Q: What does HSE06@PBE give for the (11-20) surface of GaAlO3 (R3c) (7.4 Å film)?
A: The E$_{vac}$ − E$_{CBM}$ is 4.60 eV.

Task: estimate the LDA result for the (001) face of ordered Si$_{0.5}$Ge$_{0.5}$ (Pmma, No. 51) (H-passivated thin film, t = 5.5 Å).
Answer: E$_{vac}$ − E$_{CBM}$ 3.56 eV

Q: What does HSE06@PBE give for a (110) film of PbSnS$_{2}$ (film thickness ~12 Å, {100}-oriented with respect to the parent cubic axes, Mg in place of the outermost Pb)?
A: The E$_{vac}$ − E$_{CBM}$ is 3.02 eV.

Task: estimate the LDA result for the (11-20) face of Al$_{2}$InBSb$_{4}$ (R3m, No. 160) (10.5 Å thick film).
Answer: E$_{vac}$ − E$_{CBM}$ 4.43 eV

Experimentally, GaSe (phase not stated) has an electron affinity of 3.35 eV.
Task: estimate the PBEsol+D3(BJ) result for a sheet of 3R-GaSe (2 layers thick).
Answer: E$_{vac}$ − E$_{CBM}$ 3.79 eV

Task: estimate the LDA result for the (111) face of β-PbF$_{2}$ (6.9 Å thick film).
Answer: E$_{vac}$ − E$_{CBM}$ 2.56 eV

Q: What does PBE0@PBE give for a sheet of Hf$_{3}$S$_{4}$Se$_{2}$ (C2/m, No. 12) (2 layers thick)?
A: The E$_{vac}$ − E$_{CBM}$ is 4.49 eV.

Task: estimate the optB88-vdW result for the (001) face of Sc$_{2}$InN$_{3}$ (Immm, No. 71) (9.6 Å thick film).
Answer: E$_{vac}$ − E$_{CBM}$ 3.41 eV

Q: What does r²SCAN+rVV10 give for a sheet of SnSSe (P2$_{1}$/m, No. 11) (1L nanosheet)?
A: The E$_{vac}$ − E$_{CBM}$ is 5.21 eV.

Experimentally, the (110) surface of AlSb (F-43m) has an electron affinity of 3.65 eV (single crystal, (110) face, photoelectric threshold minus gap).
Q: What does HSE06 give for the (110) face of AlSb (15.4 Å thick film)?
A: The E$_{vac}$ − E$_{CBM}$ is 4.03 eV.

Task: estimate the r²SCAN+D3(BJ) result for a sheet of MoSTe (R3m) (1 layer) (remark: doubtful).
Answer: E$_{vac}$ − E$_{CBM}$ 4.91 eV

Q: What does LDA give for the (010) face of orthorhombic ZnSiN$_{2}$ (Pna2$_{1}$, No. 33) (15.6 Å thick film)?
A: The E$_{vac}$ − E$_{CBM}$ is 3.40 eV.

Task: estimate the PBEsol result for the (010) face of GeSi$_{2}$N$_{4}$ (P2$_{1}$/m, No. 11) (4.4 Å thick film).
Answer: E$_{vac}$ − E$_{CBM}$ 5.31 eV

Q: What does PBE give for the (100) face of ordered SrHf$_{0.5}$Ti$_{0.5}$O$_{3}$ (I4/m, No. 87) (5.6 Å thick film)?
A: The E$_{vac}$ − E$_{CBM}$ is 1.43 eV.

Q: What does r²SCAN give for the (100) surface of Mg5ZnO6 (C2/m) (6.3 Å film)?
A: The E$_{vac}$ − E$_{CBM}$ is 1.58 eV.

Experimentally, HfO2 (phase not stated) has an electron affinity of 2.7 eV.
Q: What does PBEsol give for the (100) surface of HfO2 (P42/nmc) (8.9 Å film)?
A: The E$_{vac}$ − E$_{CBM}$ is 1.86 eV.

Experiment gives the (100) surface of Ga2O3 (C2/m) an electron affinity of 4 eV (single crystal, (100) face, photoemission spectroscopy).
Task: estimate the PBE result for the (100) face of monoclinic Ga$_{2}$O$_{3}$ (12.1 Å thick film).
Answer: E$_{vac}$ − E$_{CBM}$ 5.00 eV

Task: estimate the HSE06@PBE result for the (010) face of AlGa$_{2}$N$_{3}$ (Imm2, No. 44) (9.5 Å thick film).
Answer: E$_{vac}$ − E$_{CBM}$ 3.42 eV

Task: estimate the PBEsol result for the (100) face of ordered In$_{0.5}$Al$_{0.5}$P (Pmn2$_{1}$, No. 31) (6.0 Å thick film).
Answer: E$_{vac}$ − E$_{CBM}$ 4.44 eV

Measurements on Y2O3 (Ia-3) find an electron affinity of 1.84 eV.
Q: What does rSCAN give for the (010) face of Y$_{2}$O$_{3}$ (Pbcn, No. 60) (5.8 Å thick film)?
A: The E$_{vac}$ − E$_{CBM}$ is 2.54 eV.

Q: What does MS2 give for the (010) face of ordered Sn$_{0.25}$Ge$_{0.75}$Te (Cm, No. 8) (10.6 Å thick film)?
A: The E$_{vac}$ − E$_{CBM}$ is 4.27 eV.

Q: What does HSEsol give for a sheet of BiSbSe2Te (C2/m) (2 layers)?
A: The E$_{vac}$ − E$_{CBM}$ is 4.82 eV.

Task: estimate the PBE result for a sheet of Ta2Mo2O11 (R-3m) (1 layer).
Answer: E$_{vac}$ − E$_{CBM}$ 5.91 eV

Q: What does HSE06@PBE give for a neutral Va$_{\mathrm{S}}$ center (site 1 of 6) in a sheet of As$_{2}$S$_{3}$ (20-atom simulation cell) (remark: doubtful)?
A: The E$_{vac}$ − E$_{CBM}$ is 3.22 eV.

Q: What does WC give for a sheet of TiSn2S6?
A: The E$_{vac}$ − E$_{CBM}$ is 5.84 eV.

Q: What does RPBE give for the (11-20) face of AlGa$_{2}$P$_{2}$As (P3m1, No. 156) (5.9 Å thick film)?
A: The E$_{vac}$ − E$_{CBM}$ is 4.82 eV.

Task: estimate the HSE06@PBE result for a sheet of ordered SnSe$_{0.75}$S$_{1.25}$ (Cm, No. 8) (2 layers thick) (remark: doubtful).
Answer: E$_{vac}$ − E$_{CBM}$ 5.17 eV

Q: What does PBE0@PBE give for the (110) surface of Ca3BN3 (P4/mmm) (12.6 Å film)?
A: The E$_{vac}$ − E$_{CBM}$ is 1.48 eV.

Q: What does TPSS give for a sheet of 3R-MoSe$_{2}$ (R3m, No. 160) (2 layers thick) (remark: doubtful)?
A: The E$_{vac}$ − E$_{CBM}$ is 4.00 eV.

Experimentally, Cu2S (P21/c) has an electron affinity of 4.25 eV (p-type).
Q: What does PBEsol give for the (001) face of Cu$_{2}$S (P4$_{3}$2$_{1}$2, No. 96) (5.2 Å thick film)?
A: The E$_{vac}$ − E$_{CBM}$ is 3.58 eV.

Task: estimate the PBE result for the (100) face of Ga$_{2}$InP$_{2}$As (Imm2, No. 44) (4.0 Å thick film).
Answer: E$_{vac}$ − E$_{CBM}$ 3.60 eV

Task: estimate the LDA result for the (10-10) surface of 2H-SiC (P63mc) (8.0 Å film, hydrogen-capped).
Answer: E$_{vac}$ − E$_{CBM}$ 2.27 eV